- Rb2Tl8S5 (I422): r2SCAN+rVV10 modulus of rigidity 12 GPa, Young's modulus 30 GPa
- chlorine(V) fluoride (Pnma): diffusion Monte Carlo on cohesion (with LDA's fixed nodes, against r2SCAN) diffusion Monte Carlo correction to the cohesive energy -0.27 eV per atom
- η-TiNi3: DFT-PBE volume per atom 11.8 A^3/atom [experiment: volume = 11.67 Å³/atom (diffraction)]
- post-aragonite calcium carbonate: r2SCAN+rVV10 heat of formation -2.35 eV per atom [experiment: CaCO3 (trigonal, R-3c): formation enthalpy = -1207 kJ/mol, or -2.502 eV/atom]
- CuMnCrO4 (Imma): DFT (r2SCAN) highest magnetic moment on any atom 2.69 μ_B, μ_0M_s 0.00 T, E(lowest non-FM order) − E(FM) -4 meV per magnetic atom
- Be2Ga2O5 (C2221): DFT (r2SCAN) heat of formation -2.33 eV per atom
- 10H-SiC (P3m1): DFT (r2SCAN) density 3.22 g/cm3, energy above the convex hull of competing phases -300 meV/atom, cohesive energy 6.44 eV per atom [experiment: SiC (4H, P63mc): density = 3.22 g/cm³ (298 K, from lattice parameters); SiC (phase not stated): cohesive energy = 1250 kJ/mol, or 6.478 eV per atom]
- Ca3Mn4Sc2O11 (calcium manganese scandium oxide) (Cm): r2SCAN+U volume per atom 11.5 A^3/atom
- Na4LiB3O6 (Im-3m): DFT-PBE heat of formation -1.73 eV per atom
- C4H6S4 (P-1): r2SCAN+rVV10 density 1.69 g/cm3, energy above the convex hull of competing phases 166 meV/atom, cohesive energy 4.05 eV per atom
- TlBaBr3 (thallium barium bromide) (Pnma): r2SCAN+rVV10 density 5.42 g/cm3, energy above the convex hull of competing phases 41 meV/atom, cohesive energy 3.68 eV per atom
- PdGeS (Pca21): r2SCAN+rVV10, under hydrostatic pressure bulk modulus B under hydrostatic conditions 124 GPa
- Nb3C2N (P-3m1): DFT (r2SCAN) volume per atom 11.1 A^3/atom
- CaIr4Zn2Ge2 (calcium iridium zinc germanide) (Immm): DFT (r2SCAN) bulk modulus K 176 GPa
- LiFeSi2O6 (P32): r2SCAN+U heat of formation -2.51 eV per atom
- MoNCl (Pmmn): r2SCAN+D4 total magnetic moment per atom 0.00 μB/atom
- BaCaFe2O5 (P4/m): DFT (r2SCAN) density 5.10 g/cm3, energy above the convex hull of competing phases 165 meV/atom, cohesive energy 5.30 eV per atom
- KGdCu2F8 (potassium gadolinium copper fluoride) (I422): DFT (r2SCAN) total magnetic moment per atom 0.00 μB/atom
- InSBr (P21/m): G0W0@r2SCAN minimum direct G0W0 band gap (r2SCAN starting point) 3.37 eV, difference between the direct and fundamental band gaps (G0W0 from r2SCAN) 0.08 eV
- Li3PrSb2 (lithium praseodymium antimonide) (P-3m1): r2SCAN+rVV10 density 4.99 g/cm3, energy above the convex hull of competing phases -26 meV/atom, DOS at the Fermi level 0.02 per eV per atom
- LiBSe2 (I-42d): DFT (r2SCAN) Se Bader charge -0.86 e
- HfCo6BP3 (P-6m2): DFT (r2SCAN) volume per atom 10.7 A^3/atom
- NaVWO6 (sodium vanadium tungsten oxide) (Cm): r2SCAN+rVV10 modulus of rigidity 41 GPa, Young's modulus 104 GPa
- Pb(OH)3 (P3): r2SCAN+rVV10 density 5.81 g/cm3, energy above the convex hull of competing phases 33 meV/atom, cohesive energy 3.73 eV per atom